Computed values

formula, symmetry, system, experiment, theory, remark, result
LiNb7O12, P21/c, -, -, r²SCANh, -, enthalpy of formation -2.61 eV atom⁻¹
(10-12) Nb3GaC2 surface, P63/mmc, -, -, DFT-r2SCAN, -, surface energy σ 2.30 J m⁻²
Zr4Co4Ge7, I4/mmm, -, -, DFT-PBEsol, -, compression modulus 172 GPa
K2MnSe2, Ibam, temperature: 300, -, DFT-HSE06, -, "Γ_4ph/Γ_total of heat-carrying modes (300 K, BTE, HSE06) 14.6 %; phonon MFP at 50% of cumulative κL at room temperature from the HSE06 Boltzmann transport equation 12.1 nm"
Ca2ZrO4, Pbca, -, -, DFT-r2SCAN, -, computed energy band gap 4.46 eV
Zr2Co2Pb, P4/mbm, -, -, DFT-r2SCAN, -, density 9.40 g/cm³; energy above the lowest-energy combination of other phases 37 meV/atom; cohesive energy (E_coh) 4.97 eV atom⁻¹; density of states at the Fermi energy 0.27 per eV per atom
Y4ZnGa3, Imm2, -, -, DFT-r2SCAN, -, density 5.49 g/cm³; energy above the lowest-energy combination of other phases 14 meV/atom; cohesive energy (E_coh) 3.97 eV atom⁻¹; density of states at the Fermi energy 0.58 per eV per atom
(103) In3SbTe2 surface, Immm, -, -, r²SCAN+rVV10, -, surface energy σ 0.42 J m⁻²
Sr3CaTi4O12, C2, -, -, "Meep, on r²SCAN with the gap of HSE06", -, efficiency η of a metalens zone (λ = 633 nm) 44.2 %
Zn2HfO4, C2/m, "temperature: 300, mass of: Zn, mass: 24.3", -, "Boltzmann equation in r²SCAN, with Zn's mass set to 24.3", -, "off-diagonal share of the phonon thermal conductivity at room temperature from r2SCAN Boltzmann transport with one atomic species assigned a different mass 2.09 %; r2SCAN BTE 4ph share of heat-carrying phonon scattering at room temperature with mass substitution on one element 8.2 %; phonon mean free path at 50% cumulative lattice thermal conductivity at room temperature (BTE, r2SCAN, one element's mass changed) 67.4 nm; κL along a at room temperature (BTE, r2SCAN, one element's mass modified) 9.25 W/m·K; κL along b at room temperature (r2SCAN, phonon BTE, modified mass for one element) 23.00 W/m·K; phonon thermal conductivity in the c direction at room temperature from the BTE with r2SCAN force constants and one element assigned a different mass 13.67 W/m·K"
Mg3CdTe4, P-43m, -, -, "a photodiode's simulation (drift-diffusion, with HSE06's gap and AMSET on r²SCAN's bands)", -, QE at 355 nm 100 %
Mn6CoRu, Cmmm, -, -, DFT-r2SCAN, -, enthalpy of formation -0.14 eV atom⁻¹
Si2ON2, Cmc21, -, -, DFT-r2SCAN, -, "lattice thermal conductivity along the most conductive direction at room temperature (BTE, r2SCAN) 99.05 W/m·K"
Ni3Ge2, R-3m, -, -, DFT-r2SCAN, -, shear modulus of elasticity 74 GPa; Young's modulus 192 GPa
β-Sr2SiO4, -, -, -, "r²SCAN, Reuss's bound at 300 K", -, r2SCAN-calculated K_Reuss at room temperature 86.9 GPa
Bi2VO5, Ama2, -, -, r²SCAN+U, the magnetic order is undecided, maximum local magnetic moment 0.74 μB; magnetization 0.10 T
Zn3BeSe4, P-43m, -, -, G0W0 with spin-orbit coupling, -, computed energy band gap 3.28 eV
CaPd2Ga, Pnma, -, -, revTPSS, -, density 7.37 g/cm³; density of states at the Fermi energy 0.46 per eV per atom
(110) KSc2F7 surface, Cmmm, -, -, DFT-r2SCAN, -, surface energy σ 0.37 J m⁻²
Sc3CoC4, Immm, -, "volume = 11.11 Å³/atom (293 K, diffraction)", r²SCAN+rVV10, -, mean atomic volume 11.0 Å^3/atom
TaFeP, Pnma, -, -, "r²SCAN, from the optical spectrum", -, ħω_p (Drude) 1.88 eV
Ca2WO5, P21/c, -, -, DFT-HSE06, -, mean atomic volume 12.9 Å^3/atom
CrAsS3, C2/m, -, -, r²SCAN+rVV10, -, mean atomic volume 20.9 Å^3/atom
TiVGeC, P-3m1, -, -, DFT-r2SCAN, -, shear modulus of elasticity 121 GPa; Young's modulus 297 GPa
AgBi3, Imm2, -, -, G₀W₀@r²SCAN, -, hot-electron lifetime at 2 eV (G0W0) 8.2 fs; single-shot GW inelastic MFP of excited electrons at 2 eV 6.7 nm; single-shot GW inelastic MFP of excited electrons at 5 eV 1.9 nm; G0W0 quasiparticle lifetime of holes 2 eV below the Fermi level 7.1 fs; inelastic scattering length of holes at 2 eV in the G0W0 approximation 4.8 nm
(11-23) Mn6Co6Ga3Ge surface, R-3m, -, -, DFT-r2SCAN, -, surface energy σ 1.97 J m⁻²
In4Sb2S9, P21/m, -, -, DFT-HSE06, -, computed energy band gap 1.50 eV
Cu6Sn5, C2/c, -, volume = 17.78 Å³/atom (diffraction), "r²SCAN, at 300 K with vibrations", -, V(300 K) from r2SCAN with phonon contributions 17.96 Å^3/atom
(110) La3HgO surface, Imma, -, -, DFT-r2SCAN, -, work function Φ 3.12 eV
Mg3Fe4V6O24, P1, -, -, r²SCAN+U, -, maximum local magnetic moment 3.96 μB; magnetization 0.00 T; energy by which FM order is favored over the best competing order -10.7 meV per magnetic atom
ZrNbO4F, Pmma, -, -, DFT-HSE06, -, net spin moment 0.00 μB/atom
ThZnAsN, R-3m, -, -, DFT-r2SCAN, -, "κL along a at room temperature (BTE, r2SCAN) 10.05 W/m·K; κ_lat,b (300 K, BTE, r2SCAN) 10.05 W/m·K; lattice thermal conductivity along the c axis at room temperature (BTE, r2SCAN) 3.96 W/m·K; phonon mean free path at which the normalized cumulative κL reaches 0.5 (BTE with r2SCAN, T = 300 K) 75.1 nm; average LTC at room temperature excluding isotope scattering, from r2SCAN Boltzmann transport calculations 8.09 W/m·K; relative weight of four-phonon processes in the scattering of heat-conducting phonons at room temperature (r2SCAN Boltzmann transport) 6.0 %"